First-principles data

Within DFT-r2SCAN, ZnCd2Sn3O6 (zinc cadmium tin oxide) (space group P4mm, #99) is found to have a calculated band gap E_g of 0.00 eV.

Within rVV10, C18H10F2N2Se4 (space group P-1, #2) is found to have a calculated band gap E_g of 0.00 eV.

Ba2Fe2O5 (space group P4/mmm) (spins up-up-down-down) was studied in DFT-r2SCAN, where its largest atomic spin magnetic moment equals 3.658 μB. In experiments on BaFeO2.5 (monoclinic vacancy-ordered perovskite, P21/c), the ordered moment is 4.2 μB (for Fe, 300 K, neutron powder diffraction).

Within DFT-PBEsol, Hg2ZnSeTe2 (space group P3m1) is found to have an elastic stiffness constant C44 of 14.44 GPa, a ν_H of 0.352, a longitudinal wave velocity of the polycrystalline aggregate of 3.005 km/s, a v_t (polycrystal) of 1.437 km/s and a θ_D from the mean sound velocity of 154.1 K.

Within r²SCAN+D3(BJ), ordered GaI0.5Br0.5 (space group C2/m, #12) is found to have a mean atomic volume of 34.3 Å^3/atom.

intermetallic ScVIr6 (space group P4/mmm, #123) was studied in DFT-PBEsol, where its calculated band gap E_g equals 0.00 eV.

intermetallic Nb5WCo4 (space group P4/mmm, #123) was studied in PET-OMat-S (machine-learned potential) (remark: doubtful: it relaxed to a cell whose proportions differ from the given one's by over 8%), where its E_f equals -0.01 eV per atom.

Within WC, Pd2CdIn5 (space group Amm2) is found to have a density of states within about 0.2 eV of the Fermi energy of 0.370 states/eV per atom.